Cd5HgTe6 (P31m) | SOGGA11-X | calculated smallest direct gap 2.848 eV
AlRu3Ti2 (No. 123), (001)-plane biaxial strain: +1.2% | SevenNet-l3i5 (machine-learned potential) | volume 14.5 Å³/atom
AlAg2Co3 (No. 12) | PBEsol | formation energy 0.15 eV/atom
SnSeS (No. 24) | PET-OMat-S+D3(BJ) (machine-learned potential) (remark: doubtful: it relaxed to a cell whose proportions differ from the given one's by over 8%) | volume 28.1 Å³/atom
MgS (No. 160) | HSE06 | calculated smallest direct gap 4.532 eV
Ru2CuAl (Fm-3m) | OFR2 | volume 12.9 Å³/atom
CaAuP (P63/mmc) | r2SCAN | volume 20.8 Å³/atom; vs experimental value: volume 20.47 Å³/atom (diffraction)
W2Co3Cu (R-3m) | SevenNet-l3i5 (machine-learned potential) | lowest optical phonon at the zone centre (negative if imaginary) -43.55 cm⁻¹
Ba6ZrSe6S2 (I4/mmm) | r2SCAN | density 4.455 g/cm³ | mean distance to the nearest neighbour 2.990 Å | lattice constant a 9.123 Å | lattice constant c 13.02 Å | mean distance from S to its nearest neighbour 2.628 Å | mean distance from Se to its nearest neighbour 2.927 Å
Mo2CrTa3 (No. 123), keeping the Ta3WMo2 lattice | r2SCAN | density of states within about 0.2 eV of the Fermi level 0.899 states/eV per atom
WVSi2C4 (No. 156) | HSE06 (remark: without LO-TO splitting) | highest zone-center phonon frequency 864 cm-1
AlCo3V2 (No. 123) | r2SCAN | lowest optical phonon at the zone centre (negative if imaginary) 146.2 cm⁻¹
MnBa2TeO6 (No. 225), (001)-plane biaxial strain: -1.5% | PBEsol (remark: not the ground state) | lowest optical phonon at the zone centre (negative if imaginary) 86.22 cm⁻¹
Mg5SrN2Sb2 (No. 139) | PET-OMAD-S (machine-learned potential) (remark: doubtful: the cell and its end members may not have kept one structure) | energy of mixing from Sr3NSb and Mg3NSb in the Pm-3m structure 54.15 meV/atom
PtZr2Si2 (No. 71) | HSE06 | density of states within about 0.2 eV of the Fermi level 0.414 states/eV per atom
PbTi8Ge3 (No. 44), external pressure of 5 GPa | r2SCAN | volume 15.9 Å³/atom
SnNi2Zr2 (No. 65) | PBEsol | volume 17.1 Å³/atom; vs experimental value: SnNi2Zr2 (P4/mbm): volume 17.05 Å³/atom (diffraction)
IrPtGe4 (P4/mmm) | optB88-vdW (remark: without LO-TO splitting) | highest zone-center phonon frequency 221 cm-1
Sr6As3P (No. 8) | PET-MAD-S 1.6 (machine-learned potential) (remark: doubtful: it relaxed to a cell whose proportions differ from the given one's by over 8%) | formation energy -1.32 eV/atom
Bi3AgS6 (No. 2) | PBEsol (remark: without LO-TO splitting) | highest zone-center phonon frequency 333 cm-1
α-Li3BN2, external pressure of 5 GPa | PBEsol | volume 8.6 Å³/atom; vs experimental value: Li3BN2 (P42/mnm) at ambient pressure: volume 9.45 Å³/atom (diffraction)
Al2CO (No. 115), (001)-plane biaxial strain: -2% | PBEsol (remark: without LO-TO splitting) | highest zone-center phonon frequency 820 cm-1
B2 GaCo, external pressure of 6 GPa | PET-OMAD-S (machine-learned potential) | volume 11.1 Å³/atom; vs experimental value: GaCo (Pm-3m) at ambient pressure: volume 11.92 Å³/atom (diffraction)
Mg2C (No. 225), (001)-plane biaxial strain: -1.5% | r²SCAN+D4 (remark: without LO-TO splitting) | highest zone-center phonon frequency 445 cm-1
Al2Mg2S2Se3 (No. 164) | PBEsol+D3(BJ) (remark: without LO-TO splitting) | highest zone-center phonon frequency 575 cm-1
ZnTa4C2S (No. 187) | LDA | volume 13.3 Å³/atom
SnInZn (No. 129) | r2SCAN | volume 24.1 Å³/atom
FeMg3O4 (No. 221) | r2SCAN (remark: not the ground state) | net magnetic moment 0.00 μB/atom
Ti3ZrS8 (No. 166), external pressure of 6 GPa | PET-OMat-S (machine-learned potential) | volume 18.7 Å³/atom
SnPb3S4 (No. 166) | WC (remark: doubtful: the gap is so narrow that the bands may be crossed or inverted) | calculated smallest direct gap 0.046 eV
GaAlPSb (Pmm2), +1% biaxial strain in the (010) plane | PBEsol | lowest optical phonon at the zone centre (negative if imaginary) 72.66 cm⁻¹ | mean lattice thermal conductivity at 300 K 23.84 W/(m K) | mean lattice thermal conductivity at 300 K with a single isotope of each element 24.42 W/(m K)
W3Ge4 (No. 139) | SevenNet-0 (machine-learned potential) | elastic constant C44 10.36 GPa | Poisson's ratio (Hill average) 0.424 | longitudinal speed of sound in a polycrystal 3.928 km/s | transverse speed of sound in a polycrystal 1.429 km/s | elastic Debye temperature 192.7 K